Calculated properties

Calculations on Zr₂Mg in R-3m with DFT (r2SCAN) yield a magnetization M of 0.00 μB per atom.

With hybrid DFT (HSE06), we obtain for InSI in Pbca a theoretical bandgap energy of 2.65 eV.

Calculations on TaZr₆HfN₈ in Fm-3m with DFT (PBEsol) yield a magnetization M of 0.00 μB per atom.

Calculations on NiCo₃ in P6₃/mmc with G0W0@PBEsol yield an electron lifetime at 2 eV (G0W0 on PBEsol) of 3.0 fs, an electron λ_inel (2 eV, G₀W₀ on PBEsol) of 2.8 nm, an electron λ_inel (5 eV, G₀W₀ on PBEsol) of 1.3 nm, a PBEsol+G0W0 quasiparticle lifetime of holes 2 eV below the Fermi level of 2.5 fs, a hole inelastic mean free path at 2 eV (G0W0 on top of PBEsol) of 0.5 nm and a ratio of majority-spin to minority-spin electron inelastic mean free paths at 2 eV (G0W0 on PBEsol) of 9.4.

With DFT (r2SCAN), we obtain for PbRbCsSi in I4₁/a a G-modulus of 7 GPa and a modulus of elasticity in tension of 18 GPa.

Calculations on Pd₃MgB in R-3c with DFT (r2SCAN) yield a density of 8.28 g/cc, a cohesive energy of 4.51 eV atom⁻¹ and a total DOS at the Fermi energy of 0.261 per eV per atom.

With r2SCAN+rVV10, we obtain for Sc₃As₂Te in P-3m1 a theoretical bandgap energy of 0.00 eV.

Calculations on Si₁₃As₉ in P2/m with DFT (r2SCAN) yield a G-modulus of 17 GPa and a modulus of elasticity in tension of 39 GPa.

With hybrid DFT (HSE06), we obtain for WO3 in P63/m an average volume per atom of 15.6 Å^3/atom. In experiments on WO3 (P21/c), the volume is 13.22 Å³/atom (diffraction).

With DFT (r2SCAN), we obtain for IrRhO₄ in P-42₁m an average volume per atom of 10.5 Å^3/atom.

With r2SCAN+rVV10, we obtain for Bi₂NbRb₇Sb₂ in Imma a κL along the highest-κ direction at room temperature (r2SCAN, BTE) of 0.53 W m⁻¹ K⁻¹.

With DFT (r2SCAN), we obtain for the (114) surface of TaPd2Pt in I4/mmm an E_vac − EF of 4.68 eV.

Calculations on Ta₂HfSb in P4₂/mmc with r2SCAN+rVV10 yield a density of 14.48 g/cc, an energy above the convex hull of competing phases of 156 meV/atom, a cohesive energy of 6.72 eV atom⁻¹ and a total DOS at the Fermi energy of 0.94 per eV per atom.

Calculations on Cs₂Te₃ in Cmc2₁ with a fit to the RPA's screening (on r2SCAN's bands) yield an inverse screening length of 1.06 Å⁻¹.

With r2SCAN+rVV10, we obtain for Be2C in Fm-3m (temperature: 300) a κL along the highest-κ direction at room temperature (r2SCAN, BTE) of 112.60 W m⁻¹ K⁻¹, an isotope-pure κph at room temperature, averaged over directions (BTE, r2SCAN) of 113.73 W m⁻¹ K⁻¹, a four-phonon contribution to the total scattering rate of heat-carrying phonons at room temperature (BTE, r2SCAN) of 8.5 %, a MFP below which phonons contribute 50% of κ_lat at room temperature (r²SCAN, BTE) of 63.1 nm, a κph,a (300 K, r2SCAN BTE) of 112.60 W m⁻¹ K⁻¹ and a lattice thermal conductivity along the b axis at room temperature (BTE, r2SCAN) of 112.60 W m⁻¹ K⁻¹. In experiments on Be2C (Fm-3m), the thermal conductivity is 21 W/(m K) (CaF2 type).

Calculations on the Tl₂Sb₂O₉P₂(100) surface in Cm with DFT (r2SCAN) yield a surface formation energy of 0.10 J m⁻².

Calculations on NbBaTlO₄ in P2₁2₁2₁ (temperature: 300) with Boltzmann equation in r2SCAN yield an average frequency-normalised phonon broadening at room temperature at the r2SCAN level of 10.2 %.

With DFT (r2SCAN), we obtain for the SiB₈O₈F₁₂(001) surface in P1 (alternative slab cut) a surface formation energy of 0.01 J m⁻².

With r2SCAN+rVV10, we obtain for Ag3Au3Ta2Te8 in R3m a heat of formation of -0.20 eV atom⁻¹.

Calculations on ZnLi₄P₂ in Cc with r2SCAN+rVV10 yield a fully quasi-harmonic mean linear thermal expansivity at room temperature computed with r2SCAN of 25.8 ppm/K, a r²SCAN fraction of the positive part of CTE(300 K) compensated by modes with γi < 0 of 0.00 % and a product of the modulus of elasticity E and the squared mean coefficient of linear thermal expansion at room temperature from r2SCAN with van der Waals corrections of 58.8 J/(m³ K²).

Calculations on Bi₂Mn₂CaSrH₂ in P3m1 with hybrid DFT (HSE06) yield a theoretical minimum vertical gap between the valence and conduction bands of 1.79 eV, a density of 5.93 g/cc and an energy above the convex hull of competing phases of 74 meV/atom.

Calculations on NiLiO₂ in Pmmn with r2SCAN+U, with HSE06's ε∞ yield a static dielectric constant κ of 14.4.

With DFT (r2SCAN), we obtain for the Al₄ScN₅(11-23) surface in R3m (remark: may be polar) a surface formation energy of 2.31 J m⁻².

Calculations on BaNb2O6 in Pbam with hybrid DFT (HSE06) yield an average volume per atom of 13.8 Å^3/atom. As measured, BaNb2O6 (P21/c) has a volume of 13.86 Å³/atom (diffraction).

With r2SCAN+rVV10, we obtain for the PbTe₃(111) surface in P4/mmm an E_vac − EF of 4.44 eV.

Calculations on CdI2-type RhTe₂ with r2SCAN+rVV10 yield a density of 8.26 g/cc, an energy above the convex hull of competing phases of 38 meV/atom, a cohesive energy of 4.05 eV atom⁻¹ and a total DOS at the Fermi energy of 0.53 per eV per atom. When RhTe2 (P-3m1) is measured, the density is 8.26 g/cm³ (X-ray density).

With hybrid DFT (HSE06), we obtain for aluminogermanate sodalite Al₃Na₄Ge₃O₁₂I a theoretical minimum vertical gap between the valence and conduction bands of 4.85 eV.

Calculations on VMgSiO₄ in P4₁22 with r2SCAN+U (remark: without scattering by spins) yield a lattice thermal conductivity along the a axis at room temperature from the Boltzmann transport equation with r2SCAN+U of 24.53 W m⁻¹ K⁻¹, a b-axis lattice thermal conductivity κl at room temperature from Boltzmann transport theory at the r²SCAN+U level of 24.53 W m⁻¹ K⁻¹, a κph ∥ c (300 K, BTE, r2SCAN with Hubbard U) of 24.76 W m⁻¹ K⁻¹, a maximum directional κL at room temperature from the r2SCAN+U phonon Boltzmann transport equation of 24.76 W m⁻¹ K⁻¹ and a directionally averaged isotopically pure lattice thermal conductivity κ_lat at room temperature from the Boltzmann transport equation with r²SCAN+U of 24.90 W m⁻¹ K⁻¹.

With r2SCAN, intrinsic part, bands filled at 300 K, we obtain for Hg₂Pt in P-3m1 a collinear spin Hall conductivity from r2SCAN with spins parallel to the spin current of 198 ħ/e S/cm and a r2SCAN SHC of 566 ħ/e S/cm.

Calculations on GaNiV in F-43m with DFT (r2SCAN) yield a magnetization M of 0.00 μB per atom.

With r2SCAN0, we obtain for Hf₂YCsO₆ in P2/m an average volume per atom of 18.5 Å^3/atom.

Calculations on TiPt₂O₆ in Pnnm with DFT (r2SCAN) yield a G-modulus of 105 GPa and a modulus of elasticity in tension of 274 GPa.